Crystal  Space group  System  Theory  Remark  Result  measured
orthorhombic CaCdS2O8  Amm2  uniaxial strain ∥ [100]: +1.2%  PBEsol  doubtful  reciprocal of the direction-averaged inverse hole effective mass 3.402 m₀  -
SiGe  P63/mmc  -  GFN1-xTB (tight binding)  -  bulk modulus B 104 GPa  -
diamond-cubic Ge  Fd-3m  -  PBEsol  -  bulk modulus B 67 GPa  bulk modulus 75.8 GPa (diamond cubic)
w-AlN  -  at the lattice parameters of GaN  r2SCAN  -  computed lowest direct bandgap 4.232 eV  unstrained AlN (P63mc): band gap 6.1 eV (direct)